Simulation summary

Crystal & Symmetry & System & Functional & Computed smallest direct band-gap energy Eg,dir [eV] & experiment \\
\hline
aragonite CaCO3 & Pnma & - & r2SCAN+D3 & 4.89 & - \\
phenacite (beryllium orthosilicate) & - & - & HSE & 7.96 & band gap = 8.5 eV (single crystal, 300 K, estimate from VUV reflection and luminescence excitation spectra) \\
monoclinic iron thiophosphate & C2/m & - & BEEF-vdW & 0.73 & - \\
monoclinic GdNO5H2 & P21 & structure relaxed with r2SCAN+rVV10 & HLE17 & 2.55 & - \\
rock-salt tin monotelluride & Fm-3m & structure relaxed with r2SCAN+rVV10 & HSE06 with spin-orbit coupling & 0.07 & band gap = 0.2 eV \\
GdVO4 & I41/amd & - & AM05 & 3.00 & - \\
rock-salt chromium(III) nitride & Fm-3m & - & HSEsol & 1.77 & - \\
hexagonal beryllium aluminium silicate & P6/mcc & - & vdW-DF-cx & 5.28 & band gap = 8.9 eV (single crystal, 300 K, estimate from VUV reflection and luminescence excitation spectra) \\
monoclinic InSb2S4Cl & C2/m & - & HSE & 2.31 & band gap = 1.8 eV (UV-vis diffuse reflectance) \\
orthorhombic potassium trihydrogen selenite & Pbcn & - & r2SCAN+D3 & 5.09 & optical gap = 4.88 eV (single crystal, 293 K, optical absorption edge) \\
hübnerite (manganese tungsten oxide) & - & geometry: r2SCAN+U & r2SCAN0 & 4.55 & - \\
γ-cuprous iodide & - & - & HSEsol & 2.58 & band gap = 2.95 eV \\
Na2Zn3(SeO3)4 & C2/c & on the r2SCAN structure & G0W0@r2SCAN, plus r2SCAN's shift by spin-orbit coupling & 6.44 & - \\
2H-molybdenum(IV) selenide & P63/mmc & structure relaxed with r2SCAN+rVV10 & HISS & 1.84 & smallest direct gap = 1.57 eV (300 K, A exciton transition energy, exciton binding not added) \\
K2Hg3Sn2S8 & Aea2 & on the r2SCAN+rVV10 structure & G0W0@r2SCAN & 3.22 & - \\
orthorhombic NaScSe2O6 & Pnma & single point on the r2SCAN geometry & G0W0@r2SCAN, plus r2SCAN's shift by spin-orbit coupling & 6.64 & optical gap = 5.5 eV (298 K, UV-vis diffuse reflectance) \\
tetragonal ZnNa2Ge2Se6 & I4/mcm & structure relaxed with r2SCAN+rVV10 & G0W0@PBE & 2.71 & - \\
orthorhombic ZnCs2Ge3Se8 & P212121 & structure relaxed with r2SCAN+rVV10 & HSE06 with spin-orbit coupling & 2.26 & band gap = 2.31 eV (orthorhombic) \\
NaAsSe2 & Pbca & on the r2SCAN+rVV10 structure & r2SCANh & 1.73 & NaAsSe2 (gamma, monoclinic Pc): band gap = 1.87 eV (powder, 300 K, diffuse reflectance) \\
CsCl-type thallous chloride & - & - & PBE0 & 3.58 & smallest direct gap = 3.41 eV (CsCl structure, 4.2 K, X6+ to X6-) \\
NaCl-type potassium iodide & - & structure relaxed with r2SCAN+rVV10 & LAK & 4.59 & band gap = 6.2 eV (rocksalt) \\
orthorhombic palladium diselenide & Pbca & - & r2SCAN0 & 2.57 & - \\
Cs3As & P63cm & on the r2SCAN+rVV10 structure & G0W0@r2SCAN, plus r2SCAN's shift by spin-orbit coupling & 0.84 & - \\
monoclinic Pb3BiP3O12 & Cc & - & HSEsol & 5.11 & - \\